compound	space group	system	theory	remark	result	experiment
cubic Hf3N4	-	ε_[110] = -1.5%, uniaxial	LC-ωPBE	-	theoretical VBM–CBM gap 6.73 eV	unstrained Hf3N4 (I-43d): band gap 1.8 eV (at an unstated temperature, by x-ray absorption and emission)
RbScGeBr5Cl	No. 1	-	hybrid DFT (HSE06)	doubtful: it includes the strain energy of another functional's geometry	RbScGeCl6–RbScGeBr6 mixing energy (P312 endmembers as reference) -0.447 meV/atom	-
NbSn2PtTe8	No. 10	-	HSE06+D3(BJ)	-	theoretical VBM–CBM gap 0.00 eV	-
Mg3BN3	No. 123	(001) plane strained biaxially by +2%	rSCAN	-	theoretical VBM–CBM gap 0.57 eV	-
IrPt2Zn	P4/mmm	-	rMS-RPBEl	-	DOS within ~0.2 eV of EF 0.750 states/eV per atom; average vF 4.540 10⁵ m/s	-
Cs2NaLiTeSe	No. 24	-	optB88-vdW	-	directionally averaged hole effective mass (harmonic mean) 0.921 m₀	-
Sr2ZnCd3Pb2Si2	C2	-	DFT (r2SCAN)	-	average volume per atom 25.5 Å³/atom	-
MnAgF6	No. 148	in the ReAgF6 lattice	MACE-MPA-0 (machine-learned potential)	without LO-TO splitting	top zone-centre optical mode 466 1/cm	-